Compound & Space group & System & Method & Remark & Result & expt. \\
\hline
Ce2CuRuSi2 & P-4m2 & -1.5% biaxial strain in the (001) plane & PBEsol & - & a 3.996 Å; lattice constant c 6.837 Å; density ρ 7.622 g/cm3; mean NN distance 2.614 Å; minimum distance from Si to its nearest neighbors 2.426 Å; longest Si bond length in the first coordination shell 2.426 Å & - \\
HfNb2MoC4 & C2/m & +0.75% uniaxial strain along [001] & r2SCAN & - & a 10.48 Å; lattice parameter b 3.161 Å; lattice constant c 5.554 Å; density ρ 9.320 g/cm3; mean NN distance 2.214 Å; minimum distance from Nb to its nearest neighbors 2.197 Å & - \\
La2Rh2SiGeN2 & Imma & - & r2SCAN & - & a 5.664 Å; lattice parameter b 5.678 Å; lattice constant c 16.79 Å; density ρ 7.535 g/cm3; mean NN distance 2.103 Å; minimum distance from Si to its nearest neighbors 1.766 Å & - \\
S6SnZr2 & P-3m1, no. 164 & - & r2SCAN+rVV10 & - & a 3.670 Å; lattice constant c 17.64 Å; density ρ 3.983 g/cm3; mean NN distance 2.568 Å & - \\
As2O10PTa & Fmmm, no. 69 & at 8 GPa & r2SCAN & - & a 6.530 Å; lattice parameter b 7.002 Å; lattice constant c 11.50 Å; density ρ 6.591 g/cm3; mean NN distance 1.721 Å & - \\
C16H10ZnN4O2 & P-1, no. 2 & +1.2% uniaxial strain along [100] & HSE06+D3 & - & a 3.910 Å; lattice parameter b 8.356 Å; lattice constant c 10.42 Å; density ρ 1.784 g/cm3; mean NN distance 1.194 Å; minimum distance from H to its nearest neighbors 1.081 Å & - \\
V2Cu & Fmmm & +0.8% biaxial strain in the (001) plane & r2SCAN & - & a 3.196 Å; lattice parameter b 3.872 Å; lattice constant c 12.37 Å; density ρ 7.177 g/cm3; mean NN distance 2.510 Å; minimum distance from V to its nearest neighbors 2.510 Å & - \\
As2MoP2W & Cm, no. 8 & +1.5% biaxial strain in the (010) plane & r2SCAN & - & a 11.67 Å; lattice parameter b 3.185 Å; lattice constant c 5.223 Å; density ρ 8.406 g/cm3; mean NN distance 2.372 Å; minimum distance from As to its nearest neighbors 2.312 Å & - \\
Br3Si & R-3, no. 148 & - & HSE06+D3 & doubtful: two programs disagree under rev-vdW-DF2 & a 6.792 Å; lattice constant c 22.04 Å & - \\
HfO2Se2Zr & Pmm2, no. 25 & at 2 GPa & PBEsol & - & a 3.910 Å; lattice parameter b 3.920 Å; lattice constant c 7.502 Å; density ρ 6.638 g/cm3; mean NN distance 2.207 Å; minimum distance from Hf to its nearest neighbors 1.965 Å & - \\
Mg2Pb3Se3S2 & Imm2 & -0.75% uniaxial strain along [100] & HSE06 & - & a 4.020 Å; lattice parameter b 5.924 Å; lattice constant c 20.86 Å; density ρ 6.493 g/cm3; mean NN distance 2.767 Å; minimum distance from Pb to its nearest neighbors 2.830 Å & - \\
Hf2InTe4 & P2/m, no. 10 & +2% uniaxial strain along [010] & r2SCAN & - & a 6.908 Å; lattice parameter b 4.075 Å; lattice constant c 8.514 Å; density ρ 6.806 g/cm3; mean NN distance 2.968 Å; minimum distance from In to its nearest neighbors 3.383 Å & - \\
Ga2Mg5Bi & I4/mmm & +0.8% biaxial strain in the (001) plane & r2SCAN & - & a 6.353 Å; lattice constant c 8.591 Å; density ρ 4.501 g/cm3; mean NN distance 3.108 Å; minimum distance from Mg to its nearest neighbors 3.108 Å; longest Mg bond length in the first coordination shell 3.177 Å & - \\
C6H10Br2N2Pt & P2_1/c, no. 14 & - & HSE06+D3 & - & a 10.15 Å; lattice parameter b 8.925 Å; lattice constant c 11.41 Å; density ρ 3.069 g/cm3; mean NN distance 1.271 Å; β (conventional cell) 103.0 degrees & a = 10.037, b = 9.073, c = 11.49 Å (single crystal, 190 K, single-crystal X-ray diffraction, on the paper's own axes) \\
IrCo5Ag2 & Amm2 & -1% uniaxial strain along [001] & PBEsol & - & a 4.195 Å; lattice parameter b 5.474 Å; lattice constant c 8.790 Å; density ρ 11.56 g/cm3; mean NN distance 2.459 Å; minimum distance from Co to its nearest neighbors 2.373 Å & - \\
Ba5S6Sn & C2/m, no. 12 & -3% biaxial strain in the (100) plane & HSE06 & - & a 7.906 Å; lattice parameter b 13.01 Å; lattice constant c 7.501 Å; density ρ 4.530 g/cm3; mean NN distance 3.070 Å; minimum distance from Ba to its nearest neighbors 3.111 Å & - \\